Task: estimate the r2SCAN result for GeSi5C5Sn [P3m1] (+1.6% biaxial strain parallel to (0001), zero out-of-plane strain) (remark: without LO-TO splitting).
Answer: ω_max(Γ) 859 cm^-1

Task: estimate the r2SCAN result for HfZr3Cu2 [P4mm] (on the lattice of HfZr3Au2) (remark: without LO-TO splitting).
Answer: ω_max(Γ) 181 cm^-1

Task: estimate the PET-OMat-S (machine-learned potential) result for Sn2ZnMgAs4 [I-4] (remark: without LO-TO splitting).
Answer: ω_max(Γ) 287 cm^-1

Task: estimate the r2SCAN result for In2Si2O7 [C2/m] (-1% [001] uniaxial strain) (remark: without LO-TO splitting).
Answer: ω_max(Γ) 1158 cm^-1
In experiments on unstrained In2Si2O7 (C2/m), the highest zone-centre phonon is 1175 cm⁻¹ (infrared spectroscopy).

Task: estimate the MACE-MPA-0 (machine-learned potential) result for TiTa2Si3C6 [P3m1] (shear strain of +2.4% between the [0001] and [11-20] directions) (remark: without LO-TO splitting).
Answer: ω_max(Γ) 692 cm^-1

Task: estimate the LDA result for Pt2YCa [P4/mmm] (ε = +1.5% along [001], all other strain components zero) (remark: without LO-TO splitting).
Answer: ω_max(Γ) 239 cm^-1

Q: What does HSE06 give for YCu3Ge [P4mm] (remark: without LO-TO splitting)?
A: The ω_max(Γ) is 269 cm^-1.

Q: What does r2SCAN give for SrBaGe [F-43m] (remark: without LO-TO splitting)?
A: The ω_max(Γ) is 115 cm^-1.